First-principles data

According to PBEsol, SrVF6 in R-3m, #166 (+1% biaxial strain in the (11-20) plane) has a mean atomic volume of 12.7 Å3/atom.

According to r²SCAN, ZnPtPd2 in P4/mmm, #123 has a density of states within about 0.2 eV of the Fermi energy of 0.899 states/eV per atom, a direction-averaged ωp of 6.140 eV, a free-carrier plasma energy in the ab plane of 5.967 eV, a free-carrier plasma energy in the c direction of 6.471 eV, a bulk resistivity × MFP, directional mean of 6.848 10⁻¹⁶ Ω m² and an in-plane ρ0 × λ (⊥ c) of 7.159 10⁻¹⁶ Ω m².

According to r²SCAN, BaCuSi in P-6m2, #187 has an a-axis length of 4.154 Å, a lattice parameter c of 5.041 Å, a theoretical density of 5.047 g/cc and an average nearest-neighbour interatomic distance of 2.759 Å.

According to SevenNet-l3i5 (machine-learned potential), TiRh2Ni in P4/mmm, #123 has an E_f of -0.62 eV/atom.

At the SevenNet-0 (machine-learned potential) level, Cr3Si in Fm-3m, #225 shows a mean atomic volume of 11.3 Å3/atom. Experimentally, Cr3Si (Pm-3n) has a volume of 11.81 Å³/atom (diffraction).

At the PBEsol level, CdHgZn2Te2Se2 in P2, #3 shows an incompressibility of 51 GPa.

According to r²SCAN, Sc3N in R-3c (remark: doubtful) has an electrical resistivity at 300 K of 97.5 μΩ·cm.

At the PBEsol level, Zr4HfRu in P4/mmm, #123 (remark: without LO-TO splitting) shows a highest phonon wavenumber at q = 0 (without LO–TO splitting) of 221 1/cm.

According to HSE06, CsRbAs2H2 in Cm, #8 has a theoretical density of 3.547 g/cc, an average nearest-neighbour interatomic distance of 2.039 Å, an average nearest-neighbor distance around Cs (CN = 3) of 3.071 Å and an average nearest-neighbor distance around Rb (CN = 3) of 3.020 Å.

At the MS2 level, Hf3ZrSe5Te3 in P3m1, #156 shows a density of states within about 0.4 eV of the Fermi energy of 0.223 states/eV per atom.

At the r²SCAN level, Nb2Ru in P-3m1, #164 shows a density of states within about 0.2 eV of the Fermi energy of 0.425 states/eV per atom.

At the r²SCAN level, In5AlN6 in P3m1, #156 (remark: without LO-TO splitting) shows a highest phonon wavenumber at q = 0 (without LO–TO splitting) of 759 1/cm.